We ran HSE on WRaF6(11-20) surface in No. 166 (3.8-Å-thick slab) (remark: doubtful) and found that its electron affinity χ is 2.92 eV.

When a neutral oxygen vacancy (V_O) (site 2 of 6) in LuLa3O6 in No. 6 (30-atom host supercell, chemical potentials taken from the elemental phases) is calculated with r²SCAN, the formation enthalpy is 6.99 eV.

We ran HSE on a substitutional copper impurity at the zinc site (Cu_Zn) in a sheet of ZnSnS2 (substituted fraction x = 1/8) and found that its lattice constant a is 3.825 Å, its lattice constant b is 10.31 Å, its height difference Δz between the highest and lowest atoms is 3.146 Å, its average distance from the dopant site to its 4 nearest neighbors is 2.401 Å and its change in the in-plane area per atom is -0.216 %.

We ran r²SCAN on MgAs3P in No. 7 and found that its ΔHf is -0.31 eV per atom.

When a neutral N vacancy (next to 1 Ga and 3 In) in In4GaAlN6 in R3 (24-atom cell, from the pure elements) is calculated with HSE (remark: doubtful: it includes the strain energy of another functional's geometry), the formation enthalpy is 2.05 eV.

We ran HSE on a neutral gallium antisite on the iron site (Ga_Fe) in Ga3FeMg2 in No. 194 (36-atom host supercell, chemical potentials taken from the elemental phases) (remark: doubtful: it includes the strain energy of another functional's geometry) and found that its formation enthalpy is 0.17 eV.

We ran LDA on Cd3ZnMg2Se4Te2 in No. 8 and found that its directionally averaged hole effective mass (harmonic mean) is 0.291 m_e and its energy relative to the composition-weighted average of MgZn2Se2Te and MgCd2Se2Te in their Cmc21 forms is -0.746 meV/atom.

When a substitutional magnesium impurity at the copper site (Mg_Cu) in GaCrCu2O4 in No. 12 (substituted fraction x = 1/8) is calculated with HSE, the calculated max. energy gap near EF is 1.920 eV, the calculated HOMO-LUMO gap is 0.318 eV, the net spin magnetic moment per cell is 1 μB and the largest local magnetic moment (spin contribution) is 2.628 μB. Measurements on CuGa0.5Cr0.5O2 (alloy, rhombohedral delafossite, R-3m) find a band gap of 2.86 eV (film, 10 K, UV-Vis transmittance).